a sodium chromate(100) slab in I-42m (13.8 Å film) was studied in optPBE-vdW, where its electron affinity equals 4.12 eV. Within GGA-PBEsol, AlCuIn4O8 in F-43m is found to have a density of states within about 0.4 eV of the Fermi energy of 0.430 states/eV per atom, a spin polarisation of the electronic states near the Fermi level of -21.32 % and a largest single-site spin moment (m_max) of 0.172 Bohr magnetons. Within HSE06 hybrid DFT, C6Cr3Mo2W in P3m1 is found to have an elastic tensor component C33 of 941.2 GPa, an elastic tensor component C44 of 298.8 GPa and a polycrystalline Poisson's ratio ν (Hill average) of 0.218. Within HSE06 hybrid DFT, an AgCu2Mg(100) slab in I4/mmm (9.6 Å film) (remark: doubtful: the k-mesh, or the interpolation on it, may be too coarse) is found to have a WF of 3.79 eV. a Ga5N2P3(100) slab in Imm2 (5.4 Å film) was studied in GGA-PBEsol, where its ionization potential equals 5.22 eV. Al4Pt2RhRu in P4mm was studied in PET-MAD-S 1.6 (machine-learned potential) (remark: without LO-TO splitting), where its highest optical phonon frequency at Γ equals 415 cm⁻¹. B-tantalum pentoxide was studied in r2SCAN meta-GGA, where its atomic volume equals 12.0 Å³/atom. Experimentally, Ta2O5 (Pmmm) has a volume of 12.73 Å³/atom (diffraction). AlSn5Zr10 in Amm2 (far pair) was studied in r2SCAN+SOC (remark: doubtful: it includes the strain energy of another functional's geometry), where its defect–defect interaction energy (negative if attractive) equals 0.034 eV. Within r2SCAN meta-GGA, Au3Sb2Sn in Fmmm is found to have a lattice parameter a of 5.677 angstrom, a b of 5.683 angstrom, a cell length c of 17.28 angstrom, a D_calc of 11.36 g/cc, an average nearest-neighbor distance ⟨dNN⟩ of 2.799 angstrom and a mean bond length at the Sb site for 6-fold coordination of 2.850 angstrom. Within r2SCAN meta-GGA, Cr substituting for Al in MoSi2-type Au2Al in I4/mmm (1 in 9) is found to have an energy of substitution of 0.59 eV. B at the C position (site 1 of 2) in β-diniobium carbide in P-31m (8.33% B) was studied in HISS, where its density of states within about 0.4 eV of the Fermi energy equals 0.328 states/eV per atom. Within MACE-MPA-0 (machine-learned potential), an In2IrO6(001) slab in Pnnm (13.1 Å film) is found to have a surface energy of 1.10 J/m².